Simulation summary

[DFT-PBE] rutile O2V [P4_2/mnm, no. 136]: density of states within about 0.2 eV of the Fermi level = 0.489 states/eV per atom, spin polarisation near the Fermi level = 91.19 %, largest spin moment on one atom = 1.035 μB
[GFN1-xTB (tight binding)] Si3Ge5 [Pmm2], -1.5% biaxial strain in the (100) plane: energy relative to the unstrained cell = 4.731 meV/atom, mean in-plane stress, positive in tension = -2.135 GPa
[DFT (LDA)] O8Ti3Zr [P-4m2, no. 115]: volume = 11.7 Å³/atom
[DFT-PBEsol] HfVSi2 [Pmmm]: calculated band gap = 0.00 eV
[DFT-PBEsol] Ba2O6SbV [P4/mmm, no. 123]: density = 6.740 g/cm³, mean distance to the nearest neighbour = 2.170 Å, lattice constant a = 4.045 Å, lattice constant c = 8.180 Å, mean distance from the Sb site to its 6 nearest neighbours = 2.043 Å
[DFT-HSE06] HNdS [P4/nmm, no. 129]: net magnetic moment = 1.00 μB/atom
[DFT (LDA)] Zr2GeSiO8 [I-4] (remark: doubtful): hole mass (harmonic mean over directions) = 1.465 m_e
[DFT-PBEsol] O3SrZr [Amm2, no. 38]: volume = 14.3 Å³/atom; vs measured: O3SrZr (Pnma): volume 13.79 Å³/atom (diffraction)
[SCAN] PdRh [P4/mmm, no. 123]: density of states within about 0.2 eV of the Fermi level = 1.592 states/eV per atom, mean Fermi velocity = 3.885 10⁵ m/s
[DFT-HSE06] HfO6Pb2Ti [I4mm, no. 107]: calculated smallest direct gap = 4.183 eV
[DFT-PBE] SSeZr, ultrathin sheet, in the PtSSe lattice: electron affinity = 5.22 eV
[SevenNet-l3i5 (machine-learned potential)] As4In5P [Cm, no. 8]: formation energy = -0.24 eV/atom
[DFT-PBEsol] HfTiAl3C4 [P-6m2]: density = 5.888 g/cm³, mean distance to the nearest neighbour = 2.064 Å, lattice constant a = 3.277 Å, lattice constant c = 21.55 Å, mean distance from the Ti site to its 6 nearest neighbours = 2.281 Å
[AM05] Mg3O8Si2Zn [R-3m, no. 166]: hole mass (harmonic mean over directions) = 1.371 m_e
[DFT-PBEsol] GeHgO3 [R32, no. 155], -2% equibiaxial strain in (0001): volume = 11.5 Å³/atom
[BLYP] CsCl-type IrLu: calculated band gap = 0.00 eV
[DFT-PBEsol] LaO12Sb5 [R-3m, no. 166], -2.4% equibiaxial strain in (0001): strain normal to the (0001) plane = 1.748 %
[DFT-PBEsol] O3Pb2 [Cmcm, no. 63], +2% strain applied along the [100] axis: lattice constant a = 3.418 Å, lattice constant b = 11.02 Å, lattice constant c = 8.124 Å, density = 10.03 g/cm³, mean distance to the nearest neighbour = 2.252 Å, shortest distance from Pb to its first shell of neighbours = 2.206 Å; vs measured: unstrained O3Pb2 (P21/c): density 10.05 g/cm³ (298 K)
[rev-vdW-DF2] MoSe4V [P-6m2, no. 187], in the MoVS4 lattice: mean distance to the nearest neighbour = 2.468 Å, mean distance from the Se site to its 3 nearest neighbours = 2.468 Å
[PET-OMat-S (machine-learned potential)] Mn6Cd2CN [P4/mmm]: volume = 12.8 Å³/atom
[DFT-PBEsol] Ta5MoC6 [C2/m], at 5 GPa: volume = 10.7 Å³/atom
[DFT-PBEsol] Ge3N8Si3 [C2, no. 5], (001) in-plane biaxial strain of +3%, no out-of-plane cell relaxation: mean electron effective mass = 0.31 m_e
[LAK] CSi [Cm, no. 8]: density of states within about 0.2 eV of the Fermi level = 0.122 states/eV per atom
[DFT-PBE] HfNbO4 [Pc, no. 7]: density of states within about 0.4 eV of the Fermi level = 0.404 states/eV per atom